DFT results

Compound & Space group & System & Functional & Remark & Mean atomic volume [Å3/atom] & experimental value \\
\hline
trigonal HgZn$_5$Se$_2$Te$_4$ & No. 156 & - & PET-OMat-S (machine-learned potential) & - & 28.7 & - \\
monoclinic C$_5$H$_8$Se$_3$ & No. 15 & - & r2SCAN+rVV10 & - & 12.8 & - \\
trigonal TiWMoSe$_6$ & No. 156 & - & GFN1-xTB (tight binding) & doubtful: it relaxed to a cell whose proportions differ from the given one's by over 8% & 19.1 & - \\
monoclinic Cu$_2$HgGeSeTe$_3$ & No. 8 & under biaxial strain of -1.2% in the (001) plane & CHGNet 0.3.0 (machine-learned potential) & - & 27.9 & - \\
trigonal Ga$_4$Al$_4$Se$_7$S & No. 156 & pressurized to 3 GPa & r2SCAN+D3(BJ) & - & 22.5 & - \\
rhombohedral Pb$_4$SnSe$_2$Te$_3$ & No. 160 & - & PBEsol & - & 30.9 & - \\
FeCoPdNi & P2/m & +0.5% biaxial strain in the (001) plane & WC & - & 12.0 & - \\
orthorhombic GaAlBi$_2$ & No. 25 & under biaxial strain of -3% in the (001) plane & r2SCAN & - & 31.1 & - \\
LiMnBiO & Pmma & - & PBEsol & - & 16.8 & - \\
Ti3Cr2C2N3 & I4mm & at 8 GPa & PBEsol & - & 8.8 & - \\
hexagonal FeGe & No. 191 & [0001] axis strained uniaxially by -1.5% & r2SCAN & - & 14.6 & unstrained FeGe (P213): volume 12.89 Å³/atom (diffraction) \\
alpha-PbO & No. 129 & - & r2SCAN+rVV10 & - & 19.9 & volume 19.84 Å³/atom (diffraction) \\
MnGeF6 & P-1 & - & r2SCAN & - & 12.7 & - \\
tetragonal In$_2$GeTe$_4$ & No. 119 & - & PET-MAD-S 1.6 (machine-learned potential) & - & 30.8 & - \\
rhombohedral Ti$_7$Mo$_6$ & No. 166 & under biaxial strain of -0.75% in the (0001) plane & PBEsol & - & 16.2 & - \\
hexagonal Mn$_3$GeSn$_2$ & No. 191 & spin polarization neglected & TPSS & - & 16.4 & - \\
rhombohedral CuO$_2$ & No. 166 & - & LDA & - & 9.2 & CuO2 (Fmmm): volume 18.93 Å³/atom (diffraction) \\
triclinic CH$_3$F$_2$NOS & No. 2 & - & rVV10 & - & 11.1 & - \\
In2Ga3As2Bi3 & Imm2 & +0.75% biaxial strain in the (001) plane & PBEsol & - & 30.4 & - \\
Nb6InGa & Pm-3 & - & r2SCAN & - & 17.9 & - \\
orthorhombic YAuOS & No. 67 & - & SevenNet-l3i5 (machine-learned potential) & - & 17.9 & - \\
trigonal Sc$_6$AsN$_5$ & No. 157 & - & LDA & doubtful: it relaxed to a cell whose proportions differ from the given one's by over 8% & 14.9 & - \\
cubic BiTlF$_6$ & No. 225 & - & r2SCAN & - & 21.6 & - \\
orthorhombic CsUAuTe$_3$ & No. 63 & - & PBEsol & - & 33.9 & - \\